Calculated properties

| crystal | symmetry | system | measured | functional | remark | result |
|---|---|---|---|---|---|---|
| beta-MgAgSb | - | - | - | PBE+D3 | - | density of states within about 0.2 eV of the Fermi level 0.313 states/eV per atom |
| Mg3Hg2S2Te3 | #8 | - | - | DFT (PBEsol) | - | volume 29.7 Å³/atom |
| Na4SeSO8 | #22 | - | - | WC | - | computed band gap 3.50 eV |
| NbTaC2(110) slab | #123 | 4.4 Å film | - | DFT (PBEsol) | - | mean distance to the nearest neighbour 2.131 Å; distance between the film's outermost nuclei 2.268 Å; shortest distance between two atoms 2.114 Å |
| Sn3Ge5 | #156 | In_Sn (site 2 of 6), 16.7% In | - | DFT (PBE) | - | computed gap between filled and empty levels 0.000 eV |
| Sb (elemental antimony) | #225 | - | - | r2SCAN meta-GGA | - | density of states within about 0.4 eV of the Fermi level 0.704 states/eV per atom |
| Ta2TiSi6(001) slab | #21 | 6.6 Å film | - | DFT (PBEsol) | - | surface energy 2.61 J/m2 |
| Al5PAs3Sb | Cm | - | - | DFT-LDA | doubtful: it includes the strain energy of another functional's geometry | formation energy -0.44 eV/atom |
| TiIrO4 | Cmmm | Ga substituting for Ir, 1 in 4 | - | DFT (PBEsol) | - | density of states within about 0.4 eV of the Fermi level 0.354 states/eV per atom |
| InAgKCsCl6 | #216 | - | - | r2SCAN meta-GGA | - | formation energy -1.64 eV/atom |
| NbZrHfN3(110) slab | #107 | 8.9 Å film | - | DFT (PBEsol) | - | work function 2.56 eV |
| C15 W2Zr | - | - | - | BLYP | - | density of states within about 0.4 eV of the Fermi level 0.507 states/eV per atom |
| face-centered cubic gold | - | - | volume 16.96 Å³/atom (diffraction) | revPBE+D3(BJ) | - | volume 16.9 Å³/atom |
| AlInN2(110) slab | #122 | 8.2 Å film | - | HSE06 hybrid DFT | - | electron affinity 3.80 eV |
| WMoO6 | P4mm | neutral O vacancy (next to 1 Mo), 32-atom cell | - | DFT (PBE) | doubtful | net spin moment of the cell 0.444 μB; largest spin moment on one atom 0.161 μB |
| WP2 (tungsten diphosphide) | #36 | (010) facet, 11.1 Å film | - | revPBE | - | work function 4.74 eV |
| V2MnK2O7 | #113 | Zr_V, 1 in 4 | - | DFT (PBEsol) | - | net spin moment of the cell 8.998 μB; largest spin moment on one atom 4.093 μB |
| VTiGeSi3(100) slab | #5 | 6.3 Å film | - | DFT (PBE) | - | mean distance to the nearest neighbour 2.522 Å; distance between the film's outermost nuclei 4.486 Å; shortest distance between two atoms 2.430 Å |
| Si3Ge3N8 | #5 | - | - | DFT (PBE) | doubtful: it includes the strain energy of another functional's geometry | formation energy -0.41 eV/atom |
| MnBi2Te4 | R-3m | sheet, 2 layers | - | r²SCAN+D3(BJ) | - | net magnetic moment 0.71 μB/atom |
| W2B (tungsten hemiboride) | #140 | neutral Va_W, under -2% of biaxial strain in the (001) plane, 24-atom cell, W-rich | - | DFT (PBEsol) | doubtful: it includes the strain energy of another functional's geometry | formation energy 3.00 eV |
| TaAg | P4/nmm | (001) surface, 12.1 Å film | - | r2SCAN meta-GGA | - | work function 4.66 eV |
| TiGeSi(110) slab | #22 | 8.5 Å film | - | DFT-LDA | - | density of states within about 0.2 eV of the Fermi level 0.581 states/eV per atom |
| WTiO5(100) slab | #31 | 3.8 Å film | - | DFT (PBE) | - | surface energy 0.40 J/m2 |